| formula | space group | system | method | remark | result | observed |
|---|---|---|---|---|---|---|
| TaNbAl₆ | C2/m | - | PET-OMat-S (machine-learned potential) | - | V/N 16.0 Å^3/atom | - |
| Mn₄ZnO₈ | C2/m | +2.4% biaxial strain in the (001) plane, other dimensions held | DFT (PBE) | - | avg. NN distance r_NN 1.963 Å; shortest O–neighbor distance in the first coordination shell 1.924 Å; first-shell O bond distance (max.) 2.234 Å | - |
| ZrSi3C2Ge2 | P3m1 | at 4 GPa | MACE-MPA-0 (machine-learned potential) | - | V/N 14.6 Å^3/atom | - |
| GaAlNSb | P3m1 | - | DFT-LDA | - | V/N 17.8 Å^3/atom | - |
| Sr₂ZrNbO₆ | P4/mmm | - | DFT (PBEsol) | - | DOS within ~0.2 eV of E_F 0.215 states/eV per atom | - |
| MgScAlO4 | R3m | - | PET-OMAD-S (machine-learned potential) | without LO-TO splitting | maximum zone-center phonon frequency (no LO-TO splitting) 706 cm^-1 | MgScAlO4 (alloy, R-3m): highest zone-centre phonon 840 cm⁻¹ (polarised Raman scattering) |
| NaHZnSiO₄ | P2₁2₁2₁ | +0.75% biaxial strain in the (100) plane | DFT (PBEsol) | doubtful | harmonic average of the effective mass of holes over crystal directions 2.092 m0 | - |
| Ag₂PdPbO₄ | I-4m2 | - | DFT (PBEsol) | - | DOS within ~0.2 eV of E_F 0.418 states/eV per atom | - |
| Cu₂MnBr₆ | - | 2D form, on the lattice of Cu2ReBr6 | DFT (PBEsol) | - | magnetic moment per atom 0.33 μB per atom | - |
| FeCoNi2 | R-3m | - | AM05 | - | V/N 10.5 Å^3/atom | - |
| Mn₂Cr₃O₈ | P6₃mc | - | r2SCAN meta-GGA | - | magnetic moment per atom 1.23 μB per atom | - |
| VC | P6₃/mmc | - | rev-vdW-DF2 | - | lowest zone-center optical phonon frequency (negative if imaginary) 326.1 cm^-1 | - |